{"formula": "TeO3", "sg": "C2/m", "case": "sheet, 1 layer", "xc": "GW (G0W0 from PBEsol)", "calculated band gap [eV]": 6.16, "experiment": "bulk TeO3 (VF3-type rhombohedral (phase I, beta-TeO3), R-3c): band gap = 3.25 eV (powder)"}
{"formula": "InAuPd₂Sc₄(112̄0)", "sg": "R3̄m", "case": "4.7 Å thick film", "xc": "r²SCAN", "density of states within about 0.2 eV of the Fermi level [states/eV per atom]": 0.848}
{"formula": "Ir₂NbTiY(100)", "sg": "I4̄m2", "case": "8.6 Å thick film", "xc": "HSE", "calculated band gap [eV]": 0.00}
{"formula": "AlMoTaTi(110)", "sg": "P4mm", "case": "6.9 Å thick film", "xc": "HSE", "work function [eV]": 4.75}
{"formula": "orange HgI₂", "sg": "I4₁/amd", "case": "atomically thin sheet, 2 layers thick", "xc": "HSE06+D3", "cleavage energy [J/m2]": 0.17}
{"formula": "PbMgCs₂AsP", "sg": "Pmm2", "xc": "HSE", "density of states within about 0.4 eV of the Fermi level [states/eV per atom]": 0.168}
{"formula": "CuLa₃SiS₇", "sg": "P6₃", "case": "indium incorporated on the silicon sublattice, sublattice concentration 1/4", "xc": "GGA-PBEsol", "substitution energy [eV]": 1.93}
{"formula": "ordered TiSi₀.₇₅Ge₀.₂₅", "sg": "P2/m", "case": "neutral germanium vacancy, 32-atom supercell, referenced to the pure elements", "xc": "rMS-RPBEl", "remark": "doubtful: it includes the strain energy of another functional's geometry", "formation energy [eV]": 2.16}